Calculated properties

Crystal	Space group	Functional	Atomic volume [Å^3/atom]	expt.
AgAlAsCl7	P63mc	r2SCAN+D4	28	-
CsInH4	I-42m	DFT-r2SCAN	25	-
RbI	F-43m	DFT-r2SCAN	71	RbI (Fm-3m): volume = 49.21 Å³/atom (diffraction)
K2ZrS3	Cmc21	DFT-PBE	30	-
TlPtF3	Pm-3m	DFT-r2SCAN	17	-
NaGeIrO5	C2/c	r2SCAN+rVV10	12	-
HfTi5Al3	P-6m2	DFT-r2SCAN	17	-
CaFeO(BO3)	Ama2	DFT-r2SCAN	11	-
BeCO3	P4122	DFT-r2SCAN	10	-
BaMg2F6	P63/mcm	DFT-r2SCAN	15	-
Mg2ZnN2	P-4m2	DFT-r2SCAN	13	-
NaSrAs	P-62m	DFT-r2SCAN	27	volume = 27.04 Å³/atom (diffraction)
NHS2O4F2	P21	r2SCAN+D4	13	-
NbPdP8	P-31c	DFT-r2SCAN	16	-
B2SO6	P6/mcc	PBE0	15	-
PdF2	Cmmm	DFT-r2SCAN	16	PdF2 (P42/mnm): volume = 13.64 Å³/atom (diffraction)
ScAlAs2	I-42d	r2SCANh	25	-
ordered K0.8Li0.2AlTe2	I-4	HSEsol	34	-
CdSe	P4/nmm	HSEsol	25	CdSe (P63mc): volume = 28.05 Å³/atom (diffraction)
Na5Cu3O6	C2	DFT-r2SCAN	14	-
Li9CuO2(O2)4	C2/m	DFT-PBE	9	-
Ca3S2Br2	R-3m	vdW-DF-cx	26	-
TiBe5	P6/mmm	DFT-r2SCAN	9	-
Cu2TcOCl4	P4/m	r2SCAN+rVV10	23	-